Computed values

According to DFT-HSE06, TiNiCo2Al10 in I4/mmm has a theoretical band gap Eg of 0.0 eV.

At the DFT-HSE06 level, a film, in (110) orientation, of MnNi₂Al₃ (around 8 angstroms thick, outermost aluminum swapped out for gallium) shows a total magnetic moment per atom of 0.5 μ_B/atom.

At the AM05 level, CaPtAl in P4/nmm, #129 shows a mean density of states in a window of roughly ±0.4 eV centred on EF of 0.518 states/eV per atom.

According to DFT-r2SCAN, neutral Va_Mn in MnRh₃Zn₄ in P4/mmm, #123 (32 atoms per supercell) has a mean density of states in a window of roughly ±0.4 eV centred on EF of 0.474 states/eV per atom, a spin polarization around the Fermi energy of -4.37 %, a total spin moment ms of the cell of 11.32 μB and a maximum local spin moment of 3.928 μB.

According to DFT-r2SCAN, Mo_Ti in cubic strontium titanium trioxide in Pm3̄m, #221 (sublattice concentration 1/8) (remark: doubtful: the moment doesn't fit the electron count, so bands are partly filled on this k-mesh) has a theoretical max. energy gap near EF of 1.694 eV and a theoretical highest occupied to lowest unoccupied eigenvalue gap of 0.000 eV. In the lab, undoped SrTiO3 (perovskite, Pm-3m) shows a band gap of 3.26 eV.

At the HISS level, Ga₄AlN₂As₃ in R3m, #160 shows a mean density of states in a window of roughly ±0.2 eV centred on EF of 0.047 states/eV per atom.

At the mBEEF level, Sn substituting for Al in Ti2AlC MAX phase in P63/mmc (25% Sn) shows a mean density of states in a window of roughly ±0.4 eV centred on EF of 0.376 states/eV per atom.

At the BEEF-vdW level, neutral Va_Pd (12-fold site) in La₂Pd₅Si₂ in P4/mmm, #123 (36-site supercell, all Δμ = 0 relative to the elemental phases) (remark: doubtful: it includes the strain energy of another functional's geometry) shows a formation energy of 1.5 eV.

According to BEEF-vdW, La₃Pt₃InGa₂ in Amm2, #38 has a mean density of states in a window of roughly ±0.4 eV centred on EF of 0.674 states/eV per atom.

According to DFT-PBEsol, the (101̄0) surface plane of Y₆Ga₂Al in P6̄2m, #189 (13.5 Å thick layer) has a surface formation energy of 1.1 J/m^2.

At the DFT-HSE06 level, a neutral V-on-Li antisite in Li2BaMnV2O8 in P-3 (42-atom cell, from the pure elements) shows a formation energy of 1.9 eV.

At the DFT-PBEsol level, Ni₃AlTe₄ in I4̄2m, #121 shows a theoretical band gap Eg of 0.0 eV.

According to DFT-HSE06, the (101̄0) surface plane of TiNbMo₄Ru₂ in R3̄m, #166 (6.4 Å thick layer) has a workfunction of 3.9 eV.

According to HISS, O_N (site 2 of 7) in Hf₂Zr₂Ti₃N₇ in R3m, #160 (14.3% O doping) has a mean density of states in a window of roughly ±0.4 eV centred on EF of 0.301 states/eV per atom.

At the DFT (LDA) level, LaCoC in P21/c shows a mean density of states in a window of roughly ±0.4 eV centred on EF of 0.544 states/eV per atom.

At the PET-OMat-S (machine-learned potential) level, ordered Cu₂HgSn₀.₅Ge₀.₅S₄ in Amm2, #38 shows a heat of formation of -0.3 eV atom⁻¹.

According to HSE12, TiNb₂Cu in P4mm, #99 has a mean density of states in a window of roughly ±0.4 eV centred on EF of 0.656 states/eV per atom.

According to DFT-PBEsol, S substituting for O (4-fold site) in perovskite YTiO3 in Pnma (1 in 24) (remark: doubtful: the moment doesn't fit the electron count, so bands are partly filled on this k-mesh) has a mean density of states in a window of roughly ±0.4 eV centred on EF of 0.424 states/eV per atom, a spin polarization around the Fermi energy of 58.75 %, a total spin moment ms of the cell of 7.763 μB and a maximum local spin moment of 0.663 μB.

According to DFT-HSE06, the (101) surface of EuZnSbF in P4/nmm (7.7 Å film) has a maximum local spin moment of 6.876 μB.

At the DFT-HSE06 level, Zn_Sn in hexagonal Ni₃Sn (sublattice concentration 1/6) (remark: doubtful: the average over energy may be far from the value at the Fermi level itself, and can even change the other way) shows a mean density of states in a window of roughly ±0.4 eV centred on EF of 0.460 states/eV per atom.

At the DFT-PBEsol level, As_Te in Ba₂GeTe₂F₂ in P4̄m2, #115 (sublattice concentration 1/8) shows a theoretical max. energy gap near EF of 0.221 eV and a theoretical highest occupied to lowest unoccupied eigenvalue gap of 0.000 eV.

According to HISS, the (001) surface plane of ZrPtSi₂ in Cmcm, #63 (9.8 Å thick layer) has a workfunction of 4.6 eV.

At the rVV10 level, NdTe3 in Cmcm shows a volume per atom of 32 A^3/atom. In the lab, NdTe3 (Ama2) shows a volume of 30.64 Å³/atom (diffraction).

According to DFT-PBEsol, Br_S (site 2 of 3) in Ba₂Sn₃S₈ in C2/m, #12 (sublattice concentration 1/16) has a substitutional energy of -0.4 eV.

According to SOGGA11, YGaCu2O4 in Imm2 (remark: doubtful: it includes the strain energy of another functional's geometry) has a formation energy referenced to the P63/mmc phases of YCuO₂ and GaCuO₂ of 83.99 meV per atom.

At the DFT-HSE06 level, the (10-10) surface of Hf3IrAu2Al3 in P-62m (17.3 Å film) shows a mean density of states in a window of roughly ±0.2 eV centred on EF of 0.358 states/eV per atom.

According to DFT-PBEsol, the (110) surface plane of La₄Sc in I4/mmm, #139 (5.1 Å thick layer) has a workfunction of 3.0 eV.

According to PET-OMat-S (machine-learned potential), MgHfPt₂Bi₂ in I4̄2d, #122 has a compression modulus of 92 GPa.

According to PET-OMat-S (machine-learned potential), ordered AgInS₀.₅TeSe₀.₅ in C2, #5 has a volume per atom of 31 A^3/atom.

At the LDA (VWN) level, SrHg₂InBi in C2/m, #12 shows a mean density of states in a window of roughly ±0.4 eV centred on EF of 0.317 states/eV per atom.

At the DFT-r2SCAN level, neutral Va_P (9-fold site) in ordered Cs₁.₅Rb₀.₅AgP in Pm, #6 (32 atoms per supercell) shows a mean outward displacement of first-shell atoms from the defect site of -0.049 Å and a maximum atomic displacement in the host lattice of 0.262 Å.

According to r²SCAN-L, Si_Al (next to 4 Al and 8 Ti) in Ti₃TaAl₄ in P4/mmm, #123 (sublattice concentration 1/16) (remark: doubtful: it includes the strain energy of another functional's geometry) has a substitutional energy of -0.2 eV.